Relaxed structures from a DFT study of interstitial Pt in C (Fd-3m)

They can include metastable forms and reference structures, such as a clean host or a free molecule. Learned potentials proposed many of the starting structures, and made any amorphous part.

A periodic cell (C128Pt, charge +1, net moment 1 μB), relaxed in r2SCAN with forces of up to 0.61 eV/Å left:
129
Lattice="7.1195 -7.1195 0 7.1195 0 7.1195 0 -7.1195 7.1195" pbc="T T T"
C 3.117 -2.234 1.303
C 1.326 -0.444 1.302
C 6.701 -5.77 1.362
C 4.909 -3.98 1.362
C 7.557 -8.45 2.208
C 5.787 -6.668 2.229
C 4.011 -4.891 2.229
C 2.229 -3.121 2.208
C 2.998 -0.561 2.903
C 6.666 -7.566 3.108
C 4.898 -5.782 3.118
C 8.416 -5.799 3.077
C 3.115 -4.015 3.108
C 6.677 -4.004 3.122
C 4.882 -2.264 3.076
C 1.318 -2.244 3.092
C 7.593 -10.205 3.998
C 9.264 -8.534 4.002
C 5.786 -8.445 4.005
C 10.613 -7.19 4.036
C 4.008 -6.67 4.007
C 7.538 -6.689 3.999
C 2.234 -4.893 4.005
C 5.784 -4.895 4.008
C 3.989 -3.141 3.999
C 9.909 -6.08 4.735
C 4.604 -0.77 4.726
C 6.696 -9.316 4.899
C 4.899 -7.557 4.895
C 8.383 -7.616 4.913
C 3.123 -5.782 4.896
C 6.67 -5.787 4.894
C 1.364 -3.985 4.899
C 4.893 -4.01 4.894
C 8.455 -4.025 4.893
C 3.066 -2.297 4.913
C 6.656 -2.227 4.893
C 7.642 -11.953 5.807
C 9.337 -10.253 5.799
C 5.846 -10.155 5.806
C 7.544 -8.461 5.799
C 11.071 -8.547 5.83
C 4.011 -8.443 5.787
C 2.237 -6.668 5.787
C 5.784 -6.671 5.787
C 9.247 -6.732 5.832
C 4.008 -4.894 5.788
C 7.562 -4.901 5.785
C 5.779 -3.118 5.785
C 6.717 -11.082 6.701
C 4.911 -9.31 6.69
C 8.46 -9.34 6.691
C 3.122 -7.559 6.669
C 6.674 -7.556 6.685
C 10.224 -7.576 6.69
C 1.371 -5.77 6.69
C 4.901 -5.78 6.673
C 8.443 -5.789 6.689
C 3.125 -4.007 6.686
C 6.678 -4.003 6.665
C 10.235 -3.962 6.701
C 4.892 -2.237 6.688
C 8.454 -2.227 6.651
C 6.715 -0.446 6.701
C 12.095 -5.697 6.845
C 2.222 -8.457 7.539
C 7.568 -3.111 7.548
C 7.592 -13.788 7.582
C 9.366 -12.007 7.58
C 4.008 -10.205 7.582
C 7.586 -10.212 7.591
C 11.132 -10.23 7.573
C 9.345 -8.454 7.59
C 5.79 -8.433 7.579
C 12.903 -8.443 7.558
C 4.011 -6.668 7.559
C 7.568 -6.667 7.572
C 11.139 -6.659 7.586
C 5.793 -4.886 7.555
C 9.355 -4.894 7.557
C 5.846 -11.952 7.656
C 4.897 -7.55 8.449
C 3.13 -5.784 8.45
C 6.703 -5.773 8.435
C 4.908 -3.979 8.436
C 8.473 -4.003 8.433
C 6.678 -2.208 8.432
C 8.47 -11.12 8.473
C 6.681 -9.329 8.473
C 10.242 -9.345 8.472
C 8.455 -7.558 8.471
C 12.021 -7.559 8.459
C 10.24 -5.779 8.459
C 9.305 -13.808 9.28
C 7.564 -12.014 9.349
C 11.146 -11.99 9.325
C 5.785 -10.235 9.349
C 12.921 -10.199 9.321
C 3.991 -8.491 9.279
C 11.129 -8.447 9.349
C 5.812 -6.654 9.323
C 9.35 -6.669 9.349
C 7.599 -4.876 9.322
C 9.355 -10.239 9.368
C 7.561 -8.444 9.367
C 5.073 -5.612 10.071
C 12.022 -9.33 10.23
C 10.24 -7.559 10.238
C 8.469 -5.778 10.231
C 6.763 -3.917 10.189
C 10.251 -11.147 10.257
C 8.458 -9.342 10.25
C 6.654 -7.55 10.256
C 13.062 -11.847 11.032
C 9.288 -12.072 11.09
C 7.562 -10.237 11.131
C 11.132 -10.21 11.137
C 5.728 -8.513 11.088
C 9.349 -8.449 11.13
C 7.587 -6.666 11.138
Pt 11.788 -13.121 11.893
C 10.237 -9.333 12.016
C 8.467 -7.562 12.016
C 12.087 -10.961 12.052
C 6.834 -5.717 12.055
C 9.348 -10.236 12.893
C 7.562 -8.45 12.892
C 13.163 -13.618 13.138
C 11.291 -11.755 13.129

A periodic cell (C128Pt, charge +3, net moment 1 μB), relaxed in r2SCAN with forces of up to 0.52 eV/Å left:
129
Lattice="7.1195 -7.1195 0 7.1195 0 7.1195 0 -7.1195 7.1195" pbc="T T T"
C 4.899 -4.017 1.334
C 3.128 -2.215 1.346
C 1.359 -0.446 1.345
C 6.709 -5.799 1.355
C 7.578 -8.452 2.228
C 5.794 -6.683 2.232
C 4.012 -4.9 2.228
C 2.237 -3.113 2.234
C 6.682 -7.566 3.114
C 4.902 -5.791 3.114
C 8.424 -5.786 3.092
C 3.129 -4.009 3.115
C 6.666 -4.01 3.103
C 1.359 -2.215 3.116
C 4.909 -2.249 3.1
C 3.104 -0.469 3.091
C 7.607 -10.219 3.995
C 9.353 -8.457 4.012
C 5.794 -8.448 3.997
C 4.013 -6.68 4.001
C 7.549 -6.678 4.002
C 2.245 -4.899 4.002
C 5.78 -4.898 4
C 4.014 -3.124 4.001
C 6.709 -9.326 4.88
C 4.901 -7.567 4.889
C 8.424 -7.587 4.894
C 3.13 -5.789 4.891
C 6.66 -5.787 4.893
C 1.367 -4.001 4.889
C 4.898 -4.01 4.891
C 8.364 -3.949 4.873
C 3.122 -2.236 4.89
C 6.685 -2.237 4.892
C 4.945 -0.576 4.868
C 9.724 -5.596 5.082
C 7.616 -12.008 5.791
C 5.823 -10.21 5.783
C 9.359 -10.237 5.782
C 4.012 -8.453 5.78
C 7.562 -8.465 5.782
C 11.126 -8.479 5.777
C 2.245 -6.679 5.781
C 5.78 -6.681 5.781
C 9.208 -6.724 5.834
C 4.011 -4.899 5.781
C 7.516 -4.885 5.794
C 5.781 -3.119 5.782
C 10.322 -4.727 5.943
C 6.701 -11.133 6.667
C 8.465 -9.351 6.668
C 4.898 -9.347 6.663
C 3.128 -7.566 6.671
C 6.666 -7.577 6.67
C 10.238 -7.567 6.669
C 1.367 -5.791 6.679
C 4.898 -5.789 6.669
C 8.364 -5.805 6.732
C 3.128 -4.009 6.671
C 6.658 -4 6.68
C 4.903 -2.235 6.677
C 8.441 -2.201 6.683
C 6.764 -0.516 6.71
C 10.091 -3.837 6.848
C 12.223 -5.957 6.885
C 7.607 -13.804 7.58
C 5.824 -12.017 7.591
C 9.359 -12.017 7.561
C 4.013 -10.211 7.59
C 7.578 -10.239 7.559
C 11.13 -10.238 7.561
C 5.788 -8.47 7.551
C 9.35 -8.462 7.561
C 12.92 -8.476 7.574
C 2.238 -8.447 7.567
C 4.013 -6.68 7.555
C 7.533 -6.694 7.582
C 11.144 -6.705 7.602
C 5.781 -4.898 7.561
C 9.266 -4.917 7.646
C 7.559 -3.114 7.566
C 8.465 -11.132 8.448
C 6.683 -9.355 8.444
C 10.245 -9.349 8.45
C 4.909 -7.58 8.431
C 3.122 -5.79 8.443
C 6.685 -5.788 8.443
C 4.903 -4.003 8.445
C 8.462 -7.572 8.451
C 12.03 -7.595 8.478
C 10.245 -5.789 8.47
C 8.44 -3.998 8.481
C 6.689 -2.226 8.455
C 9.352 -13.788 9.341
C 7.562 -12.017 9.334
C 11.126 -12.022 9.319
C 5.789 -10.248 9.329
C 9.35 -10.238 9.337
C 12.92 -10.226 9.323
C 4.022 -8.478 9.321
C 7.581 -8.467 9.332
C 11.133 -8.461 9.339
C 5.838 -6.698 9.29
C 9.356 -6.687 9.344
C 7.59 -4.898 9.329
C 4.945 -5.81 10.103
C 10.238 -11.131 10.231
C 8.461 -9.348 10.226
C 12.03 -9.323 10.205
C 6.707 -7.577 10.221
C 10.249 -7.57 10.229
C 8.483 -5.788 10.226
C 6.763 -3.971 10.165
C 4.175 -6.912 10.885
C 13.064 -11.923 11.021
C 9.207 -11.966 11.074
C 7.533 -10.217 11.105
C 11.143 -10.199 11.094
C 5.838 -8.508 11.101
C 9.356 -8.456 11.113
C 7.608 -6.689 11.11
C 12.222 -10.917 11.841
C 10.245 -9.331 12.01
C 8.483 -7.573 12.011
C 6.796 -5.784 12.016
Pt 11.618 -12.687 12.237
C 9.267 -10.155 12.88
C 7.59 -8.471 12.901
C 13.067 -13.896 12.996

A periodic cell (C128Pt, charge +3, net moment 1 μB), relaxed in r2SCAN with forces of up to 0.72 eV/Å left:
129
Lattice="7.1195 -7.1195 0 7.1195 0 7.1195 0 -7.1195 7.1195" pbc="T T T"
C 6.697 -5.808 1.349
C 4.909 -4.037 1.342
C 3.139 -2.257 1.342
C 1.375 -0.474 1.353
C 4.019 -4.925 2.229
C 2.244 -3.14 2.228
C 7.606 -8.472 2.257
C 5.811 -6.678 2.26
C 6.691 -7.594 3.133
C 4.903 -5.817 3.121
C 8.474 -5.826 3.13
C 3.13 -4.034 3.117
C 6.697 -4.044 3.113
C 1.342 -2.26 3.116
C 4.918 -2.243 3.112
C 3.149 -0.485 3.132
C 7.567 -10.265 4.01
C 5.795 -8.486 4.016
C 9.311 -8.486 3.993
C 4.02 -6.708 4.013
C 7.571 -6.709 4.014
C 5.811 -4.955 3.983
C 2.242 -4.925 4.011
C 4.012 -3.139 4.012
C 6.769 -2.266 4.838
C 6.679 -9.378 4.903
C 4.909 -7.597 4.903
C 8.441 -7.596 4.901
C 3.133 -5.819 4.899
C 6.691 -5.828 4.899
C 10.267 -5.824 4.91
C 1.32 -4.059 4.898
C 4.912 -4.071 4.864
C 8.494 -4.048 4.899
C 2.962 -2.345 4.88
C 4.663 -1.091 5.511
C 5.997 -3.313 5.574
C 7.586 -12.035 5.792
C 5.794 -10.266 5.794
C 9.266 -10.33 5.803
C 4.022 -8.487 5.793
C 7.556 -8.491 5.796
C 10.597 -8.549 5.85
C 2.25 -6.708 5.793
C 5.795 -6.711 5.792
C 9.312 -6.688 5.789
C 7.607 -4.952 5.776
C 4.016 -4.944 5.8
C 6.68 -11.159 6.683
C 4.909 -9.376 6.682
C 8.416 -9.396 6.701
C 3.138 -7.598 6.682
C 6.68 -7.597 6.684
C 1.356 -5.82 6.68
C 4.908 -5.825 6.682
C 8.462 -5.81 6.685
C 12.039 -5.807 6.667
C 3.056 -4.102 6.695
C 6.734 -4.064 6.665
C 10.258 -4.037 6.682
C 8.494 -2.253 6.678
C 6.769 -0.413 6.688
C 10.084 -7.575 6.767
Pt 4.941 -2.375 6.799
C 7.627 -13.793 7.589
C 9.319 -12.093 7.591
C 5.797 -12.045 7.576
C 4.023 -10.266 7.571
C 7.549 -10.279 7.584
C 2.255 -8.484 7.575
C 5.794 -8.488 7.571
C 9.269 -8.499 7.635
C 4.019 -6.713 7.574
C 7.567 -6.704 7.571
C 11.132 -6.707 7.562
C 5.793 -4.938 7.562
C 9.363 -4.923 7.566
C 7.607 -3.135 7.561
C 13.117 -8.269 7.736
C 10.871 -10.499 7.805
C 8.448 -11.17 8.475
C 6.68 -9.377 8.464
C 10.175 -9.391 8.527
C 4.914 -7.595 8.457
C 8.44 -7.593 8.483
C 12.032 -7.56 8.493
C 3.129 -5.836 8.473
C 6.693 -5.808 8.452
C 10.25 -5.813 8.458
C 4.894 -4.076 8.502
C 8.481 -4.032 8.457
C 6.735 -2.238 8.49
C 5.797 -10.271 9.35
C 4.025 -8.483 9.349
C 7.585 -8.488 9.341
C 5.808 -6.696 9.33
C 9.361 -6.705 9.349
C 7.582 -4.917 9.343
C 9.37 -13.835 9.367
C 7.578 -12.053 9.358
C 11.132 -12.072 9.377
C 9.318 -10.284 9.398
C 12.912 -10.256 9.363
C 11.135 -8.494 9.368
C 8.475 -9.376 10.246
C 12.027 -9.375 10.25
C 6.744 -7.578 10.19
C 10.252 -7.593 10.243
C 4.919 -5.79 10.215
C 8.486 -5.805 10.23
C 6.694 -4.026 10.233
C 10.248 -11.167 10.26
C 5.909 -8.486 11.028
C 11.171 -13.775 11.083
C 9.369 -12.061 11.139
C 12.928 -12.023 11.12
C 7.627 -10.283 11.099
C 11.139 -10.268 11.138
C 9.369 -8.487 11.132
C 7.612 -6.69 11.115
C 5.149 -7.372 11.806
C 12.034 -11.151 12.02
C 10.257 -9.376 12.023
C 8.491 -7.589 12.014
C 6.746 -5.762 12.004
C 13.031 -13.719 12.907
C 11.145 -12.043 12.908
C 9.374 -10.269 12.909
C 7.617 -8.483 12.907

A periodic cell (C128Pt, charge +2), relaxed in r2SCAN with forces of up to 0.61 eV/Å left:
129
Lattice="7.1195 -7.1195 0 7.1195 0 7.1195 0 -7.1195 7.1195" pbc="T T T"
C 6.682 -5.792 1.326
C 4.894 -4.027 1.32
C 3.095 -2.261 1.315
C 1.344 -0.448 1.333
C 4.005 -4.911 2.218
C 2.196 -3.148 2.205
C 7.577 -8.431 2.259
C 5.78 -6.648 2.252
C 6.679 -7.574 3.123
C 4.901 -5.795 3.108
C 8.484 -5.823 3.081
C 3.114 -4.029 3.105
C 6.706 -4.04 3.056
C 1.337 -2.256 3.112
C 4.903 -2.262 3.089
C 3.13 -0.489 3.109
C 5.801 -4.948 3.937
C 7.575 -10.26 4.01
C 5.793 -8.473 4.017
C 9.37 -8.504 4
C 4.017 -6.684 4.016
C 7.598 -6.742 3.959
C 2.239 -4.917 4.016
C 4.015 -3.148 3.975
C 6.805 -2.259 4.717
C 6.685 -5.868 4.809
C 4.929 -4.057 4.815
C 8.521 -4.061 4.786
C 6.684 -9.374 4.896
C 4.902 -7.588 4.901
C 8.48 -7.625 4.878
C 3.145 -5.788 4.907
C 10.267 -5.835 4.883
C 1.353 -4.026 4.899
C 3.152 -2.271 4.906
C 4.931 -0.499 4.911
C 6.002 -3.279 5.379
C 7.73 -5.132 5.467
C 7.575 -12.029 5.781
C 5.789 -10.261 5.782
C 9.368 -10.261 5.788
C 4.006 -8.479 5.787
C 7.58 -8.497 5.778
C 11.156 -8.495 5.819
C 9.394 -6.758 5.757
C 2.244 -6.675 5.781
C 5.806 -6.712 5.783
C 4.052 -4.893 5.796
C 8.498 -5.909 6.638
C 5.974 -2.742 6.575
C 8.444 -2.106 6.616
C 6.684 -11.145 6.668
C 4.895 -9.375 6.669
C 8.473 -9.376 6.672
C 3.125 -7.578 6.67
C 6.682 -7.616 6.667
C 10.254 -7.6 6.685
C 1.353 -5.791 6.669
C 4.909 -5.821 6.685
C 12.006 -5.789 6.673
C 3.146 -4.01 6.685
C 10.227 -4.032 6.678
C 6.646 -0.381 6.67
C 11.928 -9.233 6.949
Pt 7.209 -4.218 6.996
C 7.177 -2.435 7.309
C 7.572 -13.788 7.556
C 5.787 -12.027 7.555
C 9.369 -12.034 7.558
C 3.997 -10.26 7.554
C 7.579 -10.263 7.553
C 5.785 -8.496 7.557
C 9.353 -8.488 7.571
C 2.227 -8.448 7.554
C 7.559 -6.759 7.567
C 4.005 -6.716 7.569
C 11.108 -6.665 7.581
C 9.385 -4.958 7.59
C 11.087 -10.248 7.655
C 12.788 -8.257 7.727
C 5.665 -5.075 7.746
C 8.479 -11.148 8.438
C 6.687 -9.377 8.438
C 10.222 -9.365 8.496
C 4.893 -7.618 8.455
C 8.468 -7.605 8.457
C 11.957 -7.461 8.54
C 6.65 -5.907 8.544
C 3.132 -5.812 8.453
C 10.243 -5.82 8.463
C 4.882 -4.036 8.513
C 8.498 -4.176 8.554
C 6.592 -2.042 8.555
C 9.365 -13.824 9.331
C 7.588 -12.043 9.311
C 5.793 -10.266 9.316
C 9.365 -10.26 9.336
C 3.998 -8.502 9.33
C 7.58 -8.491 9.329
C 11.131 -12.06 9.374
C 12.909 -10.238 9.372
C 11.112 -8.45 9.383
C 5.779 -6.767 9.387
C 9.347 -6.707 9.358
C 7.58 -4.986 9.419
C 10.264 -11.155 10.225
C 8.506 -9.372 10.186
C 6.689 -7.613 10.237
C 6.69 -4.03 10.247
C 12.013 -9.356 10.259
C 10.239 -7.58 10.258
C 4.908 -5.837 10.256
C 8.465 -5.836 10.273
C 7.655 -10.267 11.001
C 11.147 -13.853 11.13
C 9.41 -12.066 11.07
C 12.908 -12.039 11.13
C 11.128 -10.259 11.133
C 5.81 -8.5 11.088
C 9.353 -8.47 11.117
C 7.573 -6.697 11.126
C 12.018 -11.149 12.016
C 10.233 -9.365 12.015
C 8.475 -7.544 11.982
C 6.683 -5.798 12.012
C 7.583 -8.39 12.802
C 12.897 -13.786 12.899
C 11.122 -12.037 12.899
C 9.33 -10.268 12.898

A periodic cell (C128Pt, charge +1, net moment 1 μB), relaxed in r2SCAN with forces of up to 0.43 eV/Å left:
129
Lattice="7.1195 -7.1195 0 7.1195 0 7.1195 0 -7.1195 7.1195" pbc="T T T"
C 6.665 -5.709 1.212
C 1.375 -0.455 1.25
C 4.877 -4.011 1.316
C 3.1 -2.243 1.324
C 5.659 -6.458 1.96
C 7.715 -8.572 2.055
C 3.969 -4.882 2.209
C 2.224 -3.143 2.218
Pt 6.436 -7.672 3.107
C 4.868 -5.756 3.075
C 3.101 -4.014 3.105
C 6.688 -4.02 3.088
C 1.341 -2.252 3.101
C 4.88 -2.24 3.105
C 3.096 -0.435 3.094
C 7.795 -6.483 3.323
C 7.542 -10.26 4.01
C 9.311 -8.452 4.007
C 3.996 -6.703 3.996
C 2.217 -4.911 3.994
C 5.792 -4.925 3.996
C 3.993 -3.128 3.993
C 5.576 -8.737 4.313
C 7.476 -6.793 4.536
C 3.114 -5.8 4.879
C 10.195 -5.818 4.864
C 1.33 -4.021 4.882
C 4.894 -4.022 4.878
C 8.424 -4.042 4.865
C 3.103 -2.233 4.88
C 6.664 -2.243 4.874
C 4.879 -0.459 4.873
C 6.641 -9.455 4.997
C 4.819 -7.619 4.986
C 8.449 -7.668 5.074
C 6.583 -5.807 5.064
C 7.552 -12.028 5.761
C 5.761 -10.313 5.832
C 9.335 -10.246 5.773
C 3.938 -8.488 5.825
C 11.111 -8.464 5.768
C 2.217 -6.691 5.761
C 9.339 -6.706 5.828
C 4.003 -4.91 5.771
C 7.541 -4.902 5.826
C 5.777 -3.13 5.769
C 7.547 -8.547 5.885
C 5.706 -6.703 5.879
C 1.338 -5.789 6.635
C 11.988 -5.794 6.634
C 3.12 -4.008 6.644
C 8.441 -2.251 6.644
C 4.889 -2.235 6.65
C 6.668 -0.453 6.635
C 6.659 -11.146 6.663
C 4.867 -9.379 6.697
C 8.448 -9.383 6.704
C 3.093 -7.584 6.668
C 6.644 -7.607 6.731
C 10.227 -7.578 6.673
C 4.865 -5.803 6.7
C 8.44 -5.804 6.699
C 6.66 -4.015 6.677
C 10.207 -4.03 6.663
C 7.56 -13.793 7.506
C 5.765 -11.991 7.495
C 9.354 -12.008 7.514
C 7.556 -10.239 7.546
C 11.126 -10.239 7.549
C 2.227 -8.476 7.517
C 12.898 -8.456 7.519
C 4.002 -6.687 7.546
C 11.084 -6.679 7.521
C 7.557 -3.146 7.536
C 3.978 -10.256 7.561
C 5.756 -8.485 7.593
C 9.339 -8.471 7.571
C 7.546 -6.698 7.586
C 5.77 -4.907 7.571
C 9.324 -4.912 7.566
C 8.461 -11.076 8.379
C 10.244 -9.346 8.446
C 11.981 -7.54 8.372
C 3.164 -5.785 8.379
C 10.214 -5.796 8.444
C 4.897 -4.009 8.447
C 8.441 -4.023 8.45
C 6.678 -2.254 8.404
C 6.663 -9.365 8.457
C 4.876 -7.582 8.458
C 8.447 -7.583 8.461
C 6.661 -5.8 8.461
C 9.432 -13.768 9.213
C 7.584 -11.918 9.207
C 11.131 -12.021 9.319
C 5.768 -10.252 9.338
C 12.902 -10.255 9.345
C 9.345 -10.227 9.319
C 3.982 -8.469 9.34
C 7.552 -8.472 9.343
C 11.12 -8.453 9.341
C 5.769 -6.692 9.342
C 9.334 -6.69 9.342
C 7.552 -4.91 9.343
C 8.62 -12.728 9.947
C 10.234 -11.13 10.213
C 8.448 -9.358 10.221
C 6.663 -7.581 10.227
C 10.228 -7.58 10.229
C 4.883 -5.798 10.222
C 8.446 -5.8 10.227
C 6.665 -4.024 10.233
C 11.967 -9.413 10.262
C 11.104 -13.808 11.106
C 9.348 -12.007 11.067
C 12.885 -12.035 11.115
C 7.553 -10.253 11.105
C 11.079 -10.284 11.12
C 5.769 -8.471 11.11
C 9.33 -8.474 11.113
C 7.553 -6.691 11.111
C 11.986 -11.166 12.012
C 10.2 -9.376 12.011
C 8.445 -7.581 11.995
C 6.663 -5.801 11.995
C 12.886 -13.807 12.874
C 11.084 -12.043 12.88
C 9.315 -10.27 12.883
C 7.553 -8.473 12.877

A periodic cell (C128Pt, charge +1, net moment 3 μB), relaxed in r2SCAN with forces of up to 0.36 eV/Å left:
129
Lattice="7.1195 -7.1195 0 7.1195 0 7.1195 0 -7.1195 7.1195" pbc="T T T"
C 6.658 -5.74 1.243
C 1.382 -0.458 1.244
C 4.878 -4.017 1.319
C 3.105 -2.246 1.32
C 5.618 -6.508 2.003
C 0.616 -1.499 2.008
C 3.969 -4.889 2.213
C 2.231 -3.151 2.215
Pt 6.559 -7.682 3.101
C 4.858 -5.771 3.09
C 3.102 -4.019 3.105
C 6.685 -4.025 3.093
C 1.351 -2.261 3.094
C 4.879 -2.243 3.105
C 3.098 -0.437 3.094
C 7.847 -6.432 3.411
C 7.539 -10.258 3.999
C 9.312 -8.451 4.008
C 3.982 -6.699 3.997
C 2.21 -4.91 3.992
C 5.789 -4.93 4.005
C 3.991 -3.13 3.994
C 5.541 -8.702 4.268
C 7.514 -6.731 4.599
C 3.103 -5.798 4.88
C 10.203 -5.815 4.866
C 1.323 -4.019 4.881
C 4.889 -4.023 4.879
C 8.428 -4.037 4.864
C 3.101 -2.234 4.88
C 6.662 -2.244 4.874
C 4.878 -0.461 4.874
C 6.638 -9.426 4.968
C 4.818 -7.6 4.966
C 8.459 -7.665 5.094
C 6.581 -5.782 5.089
C 7.547 -12.028 5.761
C 5.758 -10.299 5.817
C 9.33 -10.246 5.772
C 3.943 -8.486 5.815
C 11.11 -8.465 5.769
C 2.212 -6.692 5.761
C 9.35 -6.705 5.837
C 3.995 -4.91 5.771
C 7.54 -4.889 5.835
C 5.774 -3.13 5.768
C 7.544 -8.538 5.881
C 5.705 -6.697 5.877
C 1.331 -5.791 6.638
C 11.989 -5.799 6.64
C 3.113 -4.009 6.644
C 8.443 -2.253 6.639
C 4.885 -2.237 6.649
C 6.664 -0.458 6.638
C 6.656 -11.146 6.662
C 4.868 -9.376 6.689
C 8.439 -9.385 6.7
C 3.097 -7.583 6.661
C 6.64 -7.603 6.729
C 10.23 -7.58 6.677
C 4.859 -5.802 6.699
C 8.443 -5.8 6.704
C 6.661 -4.011 6.677
C 10.21 -4.03 6.662
C 7.556 -13.802 7.512
C 5.764 -12.006 7.51
C 9.348 -12.011 7.515
C 7.552 -10.241 7.546
C 11.119 -10.24 7.547
C 2.235 -8.479 7.509
C 12.894 -8.462 7.522
C 4.001 -6.687 7.544
C 11.084 -6.686 7.524
C 7.555 -3.155 7.525
C 3.982 -10.259 7.559
C 5.755 -8.485 7.59
C 9.333 -8.472 7.568
C 7.545 -6.696 7.585
C 5.769 -4.907 7.568
C 9.327 -4.913 7.568
C 8.454 -11.082 8.38
C 10.232 -9.348 8.443
C 11.967 -7.552 8.384
C 3.162 -5.786 8.379
C 10.213 -5.8 8.446
C 4.894 -4.009 8.443
C 8.443 -4.028 8.446
C 6.686 -2.27 8.387
C 6.659 -9.367 8.457
C 4.874 -7.582 8.457
C 8.442 -7.584 8.459
C 6.659 -5.8 8.459
C 9.432 -13.773 9.212
C 7.581 -11.93 9.216
C 11.132 -12.019 9.317
C 5.768 -10.257 9.339
C 12.901 -10.253 9.336
C 9.339 -10.229 9.317
C 3.983 -8.472 9.339
C 7.548 -8.473 9.341
C 11.106 -8.458 9.334
C 5.767 -6.691 9.34
C 9.328 -6.691 9.34
C 7.55 -4.911 9.34
C 8.643 -12.714 9.95
C 10.241 -11.121 10.209
C 8.444 -9.359 10.22
C 11.965 -9.395 10.247
C 6.659 -7.582 10.225
C 10.219 -7.581 10.226
C 4.883 -5.798 10.22
C 8.441 -5.801 10.226
C 6.66 -4.023 10.227
C 11.106 -13.807 11.106
C 9.366 -11.993 11.064
C 12.885 -12.034 11.112
C 7.552 -10.254 11.105
C 11.082 -10.278 11.112
C 5.768 -8.472 11.11
C 9.326 -8.474 11.111
C 7.549 -6.691 11.11
C 11.987 -11.159 12.007
C 10.202 -9.374 12.005
C 8.441 -7.581 11.995
C 6.66 -5.801 11.994
C 12.885 -13.808 12.877
C 11.09 -12.041 12.881
C 9.319 -10.269 12.88
C 7.551 -8.474 12.877

A periodic cell (C128Pt, charge -1, net moment 1 μB), relaxed in r2SCAN with forces of up to 1.11 eV/Å left:
129
Lattice="7.1195 -7.1195 0 7.1195 0 7.1195 0 -7.1195 7.1195" pbc="T T T"
C 1.338 -0.446 1.339
C 6.679 -5.778 1.357
C 4.907 -3.997 1.364
C 3.127 -2.216 1.352
C 7.552 -8.434 2.238
C 5.758 -6.662 2.228
C 3.988 -4.887 2.247
C 2.213 -3.069 2.275
C 6.666 -7.567 3.098
C 4.835 -5.782 3.104
C 8.485 -5.784 3.109
C 3.101 -3.988 3.139
C 6.62 -3.997 3.114
C 1.335 -2.207 3.126
C 4.89 -2.221 3.122
C 3.15 -0.463 3.082
C 7.564 -10.215 4.027
C 9.344 -8.473 3.971
C 5.778 -8.446 4.018
C 3.973 -6.682 4.024
C 7.545 -6.699 3.965
C 2.214 -4.885 4.029
C 5.695 -4.919 3.965
C 3.982 -3.104 4.018
C 6.493 -5.933 4.735
C 10.484 -5.915 4.725
C 8.476 -7.602 4.815
C 6.683 -9.322 4.912
C 4.867 -7.582 4.918
C 3.097 -5.783 4.916
C 1.331 -3.992 4.915
C 4.841 -3.986 4.912
C 3.101 -2.213 4.898
C 6.605 -2.198 4.905
C 4.929 -0.457 4.886
C 9.195 -4.404 5.134
C 9.521 -6.786 5.512
Pt 7.455 -4.537 5.616
C 7.567 -12.007 5.804
C 5.805 -10.219 5.804
C 9.333 -10.218 5.8
C 4.008 -8.46 5.8
C 7.586 -8.424 5.786
C 11.096 -8.423 5.792
C 2.215 -6.679 5.804
C 5.75 -6.683 5.773
C 3.977 -4.882 5.802
C 5.645 -3.015 5.847
C 8.947 -5.624 5.89
C 10.224 -7.534 6.642
C 6.686 -11.114 6.696
C 4.922 -9.328 6.698
C 8.45 -9.322 6.687
C 3.115 -7.567 6.686
C 6.703 -7.517 6.675
C 1.332 -5.782 6.693
C 4.88 -5.765 6.684
C 12.057 -5.791 6.695
C 3.092 -3.989 6.695
C 8.454 -2.249 6.685
C 4.802 -2.15 6.695
C 6.677 -0.449 6.693
C 10.341 -3.986 6.793
C 6.381 -3.765 6.896
C 8.366 -5.578 7.083
C 7.562 -13.793 7.581
C 5.801 -12.008 7.59
C 9.335 -12.007 7.581
C 4.056 -10.219 7.621
C 7.568 -10.219 7.583
C 11.076 -10.204 7.594
C 2.224 -8.461 7.57
C 5.812 -8.429 7.569
C 9.321 -8.419 7.57
C 12.867 -8.419 7.586
C 4.005 -6.668 7.566
C 11.097 -6.639 7.562
C 5.709 -4.847 7.624
C 7.508 -3.049 7.641
C 7.558 -6.643 7.654
C 9.35 -4.781 7.768
C 8.45 -11.117 8.477
C 6.679 -9.336 8.473
C 10.201 -9.321 8.479
C 4.913 -7.552 8.452
C 8.441 -7.561 8.5
C 11.983 -7.539 8.465
C 3.12 -5.779 8.455
C 6.649 -5.756 8.496
C 10.227 -5.755 8.512
C 4.85 -3.991 8.496
C 6.655 -2.17 8.502
C 8.444 -3.917 8.561
C 9.354 -13.8 9.333
C 11.139 -12.004 9.339
C 5.771 -10.236 9.348
C 4.016 -8.456 9.331
C 5.807 -6.659 9.344
C 7.563 -12.002 9.371
C 9.33 -10.238 9.378
C 12.889 -10.215 9.374
C 7.57 -8.469 9.384
C 11.102 -8.443 9.366
C 9.334 -6.674 9.385
C 7.553 -4.865 9.393
C 10.292 -11.127 10.205
C 4.952 -5.79 10.205
C 8.421 -9.392 10.305
C 12.013 -9.332 10.255
C 6.681 -7.565 10.251
C 10.21 -7.577 10.27
C 8.446 -5.776 10.266
C 6.673 -3.985 10.266
C 11.264 -13.861 11.033
C 9.573 -12.101 11.028
C 12.926 -12.011 11.136
C 7.403 -10.235 11.148
C 11.15 -10.235 11.136
C 5.778 -8.445 11.14
C 7.567 -6.679 11.147
C 9.328 -8.488 11.168
C 12.052 -11.121 12.033
C 10.268 -9.357 12.046
C 8.448 -7.579 12.041
C 6.688 -5.785 12.033
C 12.926 -13.804 12.918
C 11.229 -12.05 12.917
C 7.553 -8.473 12.917
C 9.504 -10.274 12.971
